Compound, Symmetry, Case, experimental value, Method, Remark, Result
Al3PAs2, P3m1, -, -, PET-OMAD-S+D3(BJ) (machine-learned potential), -, formation energy per atom -0.40 eV atom⁻¹
SnSi3, P3m1, "+1.6% biaxial strain in the (0001) plane, other dimensions held", -, PET-OMAD-S (machine-learned potential), -, strain energy per atom 6.029 meV/atom; direction-averaged in-plane stress σ_ip (positive for tension) 2.520 GPa
Zn3MoN4, P21, -, -, DFT (LDA), doubtful: it includes the strain energy of another functional's geometry, formation energy per atom -0.32 eV atom⁻¹
BiCu3S3, R-3, -1.6% equibiaxial strain in (0001), unstrained BiCu3S3 (P212121): volume 19.26 Å³/atom (diffraction), DFT-PBE, -, volume 18.8 Å³/atom
Al2B2N3Sb, Amm2, P = 8 GPa, -, DFT (LDA), -, volume 12.5 Å³/atom
hcp scandium, P63/mmc, P = 3 GPa, Sc (P63/mmc) at ambient pressure: highest zone-centre phonon 230.5 cm⁻¹ (inelastic neutron scattering), PET-OMat-S (machine-learned potential), without LO-TO splitting, highest phonon wavenumber at q = 0 (without LO–TO splitting) 245 cm-1
LaScB2Se6, R-3, -, -, MACE-MPA-0 (machine-learned potential), -, Voigt–Reuss–Hill shear modulus 15.91 GPa; modulus of elasticity (Hill average) 43.21 GPa; elastic modulus C11 83.38 GPa; elastic modulus C12 45.66 GPa; elastic modulus C13 34.84 GPa; elastic modulus C33 65.05 GPa
ZrSiO4, Pmc21, -, "ZrSiO4 (zircon, I41/amd): formation enthalpy -2033.4 kJ/mol, or -3.5125 eV/atom (298 K)", DFT-PBEsol, -, formation energy per atom -2.93 eV atom⁻¹